PbHgSSe (space group Pmm2) by r²SCAN → density 6.614 g/cm³, mean distance to the nearest neighbour 2.685 Å, lattice constant a 4.402 Å, lattice constant b 4.606 Å, lattice constant c 6.424 Å, mean distance from the Hg site to its 4 nearest neighbours 2.650 Å
In4SbP3 (space group P-43m), +3% isotropic strain within the (001) plane by r²SCAN → density 4.881 g/cm³, mean distance to the nearest neighbour 2.632 Å, shortest distance from In to its first shell of neighbours 2.610 Å, longest distance from In to its first shell of neighbours 2.775 Å, strain normal to the (001) plane -3.276 %
TaSiCSn (space group P3m1) by GGA-PBEsol → density 8.582 g/cm³, mean distance to the nearest neighbour 2.177 Å, lattice constant a 3.142 Å, lattice constant c 23.06 Å, mean distance from the Ta site to its first shell of neighbours 2.776 Å
B2NSb (space group P-6m2) by rev-vdW-DF2 → density 4.245 g/cm³, mean distance to the nearest neighbour 1.941 Å, lattice constant a 3.361 Å, mean distance from the Sb site to its 3 nearest neighbours 1.941 Å
L12 AuCu3 by GGA-PBEsol (remark: doubtful) → density 12.54 g/cm³
RuFe (space group Pm-3m) by GGA-PBE → density 10.04 g/cm³, mean distance to the nearest neighbour 2.564 Å, lattice constant a 2.960 Å, shortest distance from Ru to another atom 2.564 Å
PbCdTe2 (space group R-3m) by GGA-PBE → density 7.473 g/cm³, mean distance to the nearest neighbour 3.129 Å, lattice constant a 4.492 Å, lattice constant c 21.93 Å, mean distance from the Te site to its 6 nearest neighbours 3.175 Å
CsCl-type TiRu by GGA-PBE → density 8.471 g/cm³, mean distance to the nearest neighbour 2.667 Å, lattice constant a 3.079 Å, mean distance from the Ru site to its 8 nearest neighbours 2.667 Å; vs experiment: a = 3.067 Å (diffraction)
LiAuO (space group Fddd) by GGA-PBE → density 9.147 g/cm³, mean distance to the nearest neighbour 2.010 Å, lattice constant a 7.573 Å, lattice constant b 8.597 Å, lattice constant c 9.811 Å, mean distance from the O site to its 6 nearest neighbours 2.185 Å
Au4C2Ge (space group R3m) by rev-vdW-DF2 → density 13.10 g/cm³, mean distance to the nearest neighbour 2.288 Å, lattice constant a 3.212 Å, lattice constant c 37.64 Å, mean distance from the Au site to its first shell of neighbours 2.268 Å
PtMoSe4 (space group P3m1) by rev-vdW-DF2 → density 7.832 g/cm³, mean distance to the nearest neighbour 2.544 Å, lattice constant a 3.550 Å, lattice constant c 11.79 Å, mean distance from the Pt site to its 6 nearest neighbours 2.499 Å
ZrSnH4 (space group R-3m) by GGA-PBE → density 6.092 g/cm³, mean distance to the nearest neighbour 2.095 Å, lattice constant a 3.642 Å, lattice constant c 15.23 Å, mean distance from the Sn site to its 8 nearest neighbours 2.344 Å
Sr2PbSnO6 (space group C2/m) by GGA-PBE → density 6.775 g/cm³, mean distance to the nearest neighbour 2.187 Å, lattice constant a 10.21 Å, lattice constant b 5.901 Å, lattice constant c 5.951 Å, β of the conventional cell 125.2 °
Zr3SiO8 (space group C2/m) by GGA-PBE → density 5.084 g/cm³, mean distance to the nearest neighbour 1.934 Å, lattice constant a 9.320 Å, lattice constant b 6.297 Å, lattice constant c 4.783 Å, β of the conventional cell 90.32 °
AgC12 (space group P6/mmm) by rev-vdW-DF2 → density 2.732 g/cm³, mean distance to the nearest neighbour 1.575 Å, lattice constant a 4.263 Å, lattice constant c 9.730 Å, mean distance from the Ag site to its 12 nearest neighbours 3.425 Å
Eu4HgSnS6 (space group P-3m1) by GGA-PBE → density 6.116 g/cm³, mean distance to the nearest neighbour 2.905 Å, lattice constant a 4.183 Å, lattice constant c 20.06 Å, mean distance from the Eu site to its 6 nearest neighbours 2.925 Å